First-principles data

PBEsol predicts that Co1 Hf3 Sb2 Zr3 (space group P-62m, #189) has a N(E) within ~0.4 eV of EF of 0.807 states/eV per atom, a Hill shear modulus of 77.40 GPa, a modulus of elasticity (Hill average) of 194.0 GPa, an elastic modulus C11 of 229.6 GPa, an elastic modulus C12 of 90.83 GPa and an elastic modulus C13 of 83.38 GPa.
HSE06 predicts that a neutral H_i center in Cu1 Sn3 Sr3 (space group P-1, #2) (28-atom cell, chemical potentials of the pure elements) (remark: doubtful: it includes the strain energy of another functional's geometry) has a defect formation enthalpy ΔHf of 0.1 eV.
MACE-MPA-0 (machine-learned potential) predicts that Ba1 S1 Sr2 Te2 (space group C2/c, #15) has a Hill shear modulus of 22.31 GPa, a modulus of elasticity (Hill average) of 55.50 GPa, a highest Γ-point phonon frequency of the simulation cell of 191.7 cm-1, a mixing energy relative to BaSr2S3 and BaSr2Te3 in the C2/c structure of 30.53 meV atom⁻¹, a Poisson's ratio νH in the Hill approximation of 0.244 and a polycrystalline longitudinal elastic wave velocity vl of 3.821 km/s.
PBEsol gives Li2 Mg1 Se4 Zr1 (space group P2/m, #10) a hole eff. mass (directional harmonic avg.) of 0.386 m₀, a Hill shear modulus of 30.17 GPa, a modulus of elasticity (Hill average) of 74.91 GPa, a highest Γ-point phonon frequency of the simulation cell of 310.1 cm-1, a Poisson's ratio νH in the Hill approximation of 0.241 and a polycrystalline longitudinal elastic wave velocity vl of 4.376 km/s.
r2SCAN gives a F_N center (next to 2 Ta, 3 Ti and 1 Zr) in N4 Ta1 Ti2 Zr1 (space group P2/m, #10) (substitution level 1/16) a N(E) within ~0.4 eV of EF of 0.381 states/eV per atom.
r²SCANh predicts that As2 Cl1 Cu2 F9 (space group P1, #1) (two dopants in close proximity) (remark: not the ground state; doubtful: it includes the strain energy of another functional's geometry) has an energy change ΔE on forming the pair from isolated defects of -0.034 eV.
r2SCAN gives a (110) slab of Mo1 Ru4 Ti5 (space group P4/mmm, #123) (t_film = 8.6 Å) a vacuum work function of 4.6 eV.
PBEsol+U gives Ag2Cu3F8 (space group C2/m) a largest on-site spin moment of 0.758 μ_B.
GFN1-xTB (tight binding) predicts that Mo1 S4 Ti1 (space group P-6m2, #187) (remark: doubtful: it relaxed to a cell whose proportions differ from the given one's by over 8%) has a N(E) within ~0.4 eV of EF of 0.465 states/eV per atom, a Hill shear modulus of 18.25 GPa, a modulus of elasticity (Hill average) of 49.25 GPa, an elastic modulus C11 of 138.6 GPa, an elastic modulus C12 of 49.43 GPa and an elastic modulus C13 of 15.42 GPa.
LDA gives a (11-20) slab of ilmenite-type ZnSiO3 (space group R-3, #148) (t_film = 9.5 Å) (remark: doubtful: it includes the strain energy of another functional's geometry) a surface energy of 1.6 J/m^2.
WC predicts that a (100) film of BeCN2 (about 9 Å thick (on the ordered crystal's own axes), with Si for the outermost C) has an E_vac − E_VBM of 4.9 eV.
r2SCAN gives a (10-10) slab of As1 Fr1 Sn1 (space group P63mc, #186) (t_film = 3.7 Å) an E_vac − E_VBM of 3.5 eV.
r2SCAN gives a neutral Te_Pt center (next to 3 S and 3 Se) in Pt3 S2 Se2 Te2 (space group P3m1, #156) (36-atom cell, chemical potentials of the pure elements) (remark: doubtful: it includes the strain energy of another functional's geometry) a defect formation enthalpy ΔHf of 1.9 eV.
PET-OMat-S+D3(BJ) (machine-learned potential) gives an In_Si center in Gd2 O7 Si2 (space group C2/m, #12) (substitution level 1/6) a substitution energy E_sub of 6.5 eV.
PET-OMat-S (machine-learned potential) gives FeCo2PdB4 (space group P-1) a Hill shear modulus of 106.7 GPa, a modulus of elasticity (Hill average) of 282.0 GPa, a highest Γ-point phonon frequency of the simulation cell of 760.1 cm-1, a mixing energy relative to CoPdB2 and FeCoB2 in the P21/c structure of 14.13 meV atom⁻¹, a Poisson's ratio νH in the Hill approximation of 0.322 and a polycrystalline longitudinal elastic wave velocity vl of 7.166 km/s.
rev-vdW-DF2 predicts that Mg3 Ni4 P4 (space group C2/m, #12) has a N(E) within ~0.4 eV of EF of 0.422 states/eV per atom.
r²SCAN+rVV10 gives a Pb_Sb center (site 2 of 2) in Au1 Sb4 Te7 (space group P-3m1, #164) (substitution level 1/12) a substitution energy E_sub of -0.5 eV.
r2SCAN predicts that a neutral V_Cu center (8-fold site) in Cu3 Sr5 (space group Fmmm, #69) (periodic cell with 32 atoms) has a N(E) within ~0.4 eV of EF of 0.717 states/eV per atom.
HSE06 predicts that a neutral Zn_Sc center (next to 4 Al, 3 Pd and 1 Zn) in Al2 Pd1 Sc4 Zn1 (space group R-3m, #166) (32-atom cell, chemical potentials of the pure elements) (remark: doubtful: it includes the strain energy of another functional's geometry) has a defect formation enthalpy ΔHf of 0.8 eV.
r2SCAN gives As substituting for Ta (site 2 of 2) in BiTaO4 (space group P-1) (12.5% As) a calculated widest band gap in the vicinity of the Fermi level of 3.433 eV and a calculated HOMO-LUMO energy gap ΔEHL of 3.433 eV. When undoped BiTaO4 (P-1) is measured, the band gap is 2.77 eV (powder, UV-visible diffuse reflectance).
PBEsol predicts that InSn3 (space group I4/mmm) has a formation energy from the elements of 0.0 eV/atom.
PET-MAD-S 1.6 (machine-learned potential) gives the (100) surface of SrCa2Ga2 (space group I4/mmm) (14.5 Å film) a surface energy of 0.6 J/m^2.
r2SCAN gives Pt substituting for Ru (5-fold site) in LaRu2Sb2 (space group Cmme) (1 in 12) a lattice parameter along the a axis of 6.451 angstrom, a b-axis lattice constant of 6.454 angstrom, a c-axis length of 10.44 angstrom, a ⟨dNN⟩ (dopant site, 5-fold coordination) of 2.681 angstrom and a change in average atomic volume of 0.434 %.
r2SCAN predicts that Co1 Fe1 Ni4 Pt4 (space group P4mm, #99) has an average volume per atom of 13 A^3/atom.